DFT results

formula  symmetry  system  functional  remark  result  expt.
NbVC  C2/m  neutral vanadium on the Nb site, 36-atom cell  r2SCAN meta-GGA  -  average outward breathing displacement of the defect's nearest neighbours -0.042 Å; largest host-atom relaxation distance 0.055 Å  -
In5Ge  Cmmm  (010) surface, 8.2 Å film  HSE03  -  theoretical bandgap 0.00 eV  -
ordered Hg0.125Zn0.875S  Cm  -  HSE06 hybrid DFT  -  theoretical largest E_g near the Fermi energy 2.599 eV; theoretical E_LUMO − E_HOMO 2.599 eV  -
Rb3NiF7  P4/mbm  -  r2SCAN50  -  theoretical largest E_g near the Fermi energy 7.379 eV; theoretical E_LUMO − E_HOMO 7.379 eV  -
Mo2AsS2(0 1 0) surface  P21/m  7.9 Å film  DFT (PBEsol)  -  electronic density of states near the Fermi level (within about 0.2 eV) 0.450 states/eV per atom  -
Ba3LaS4  P2/c  neutral vacant Ba site (site 3 of 3), 32-atom cell  r2SCAN+SOC  -  electronic density of states near the Fermi level (within about 0.4 eV) 0.242 states/eV per atom  -
V2W3CN4  P3m1  neutral V-on-W antisite (site 3 of 3), 40-atom cell, from the pure elements  BEEF-vdW  doubtful: it includes the strain energy of another functional's geometry  formation energy -2.77 eV  -
Ta2SnO6  C2/m  -  HSE06 hybrid DFT  -  theoretical bandgap 3.32 eV  -
CrTiHfN3  P3m1  -  DFT (PBEsol)  not the ground state  minimum optical phonon frequency ω_min at the Γ point (imaginary modes negative) 135.6 cm-1  -
TiTe2  R-3m  2D sheet, 2 layers  rVV10  -  work function 5.01 eV  TiTe2 (1T-CdI2 type, P-3m1): work function = 5.5 eV ((001) face, very-low-energy electron diffraction)
BaAu2Sn2  P4/nmm  -  r2SCAN meta-GGA  doubtful  electronic density of states near the Fermi level (within about 0.2 eV) 0.466 states/eV per atom  -
Ge5S2SeTe2  P1  neutral Ge-on-Se antisite, 50-atom cell  DFT (PBEsol)  doubtful: the result may have an error that comes from the set-up or the analysis  average outward breathing displacement of the defect's nearest neighbours -0.033 Å  -